{"compound": "SrCu2GeS3Se", "space_group": "P1", "method": "PET-OMat-S+D3(BJ) (machine-learned potential)", "E_f [eV per atom]": -0.80}
{"compound": "SrLaAu2P2", "space_group": "P-3m1", "method": "WC", "DOS within ~0.2 eV of E_F [states/eV per atom]": 0.370}
{"compound": "Y4Ti4Ga3Ge", "space_group": "I4mm", "method": "PBEsol", "remark": "doubtful", "net magnetic moment μ [Bohr magnetons per atom]": 0.03}
{"compound": "InN", "system": "-4.5% equibiaxial strain in (10-10)", "method": "LDA", "average volume per atom [Å3/atom]": 14.2, "experiment": "unstrained InN (P63mc): volume = 15.39 Å³/atom (diffraction)"}
{"compound": "InGaB2N4", "space_group": "I-42m", "method": "PBEsol", "calculated smallest valence-to-conduction band gap at the same k-point [eV]": 1.946}
{"compound": "La3Te2S", "space_group": "P-3m1", "system": "under an applied pressure of 6 GPa", "method": "HISS", "calculated electronic band gap [eV]": 0.00}
{"compound": "CdGaSbSe", "space_group": "R3m", "method": "r2SCAN", "mass per unit volume [g/cm^3]": 5.509, "average nearest-neighbor distance ⟨d_NN⟩ [Å]": 2.566, "a-axis length [Å]": 4.328, "c lattice constant [Å]": 21.34, "Sb-site bond length averaged over the 4 nearest neighbours [Å]": 2.680}
{"compound": "Ga5PAs2Sb2", "space_group": "Imm2", "method": "r2SCAN", "calculated electronic band gap [eV]": 0.58}
{"compound": "Zr3Li3Cu2", "space_group": "P-62m", "method": "r2SCAN", "DOS within ~0.2 eV of E_F [states/eV per atom]": 0.812}
{"compound": "Cu2ZnZrSe4", "space_group": "I-4", "method": "HSE06", "average volume per atom [Å3/atom]": 23.6}
{"compound": "Zr3Ti3Te4", "space_group": "Amm2", "system": "+2% strain along [100], no Poisson relaxation", "method": "rVV10", "E(ε) − E(0) [meV/atom]": 4.786, "uniaxial stress (tension positive) [GPa]": 3.086}
{"compound": "LiCuAl2Se4", "space_group": "I-4", "method": "PET-MAD-S 1.6 (machine-learned potential)", "average volume per atom [Å3/atom]": 22.3}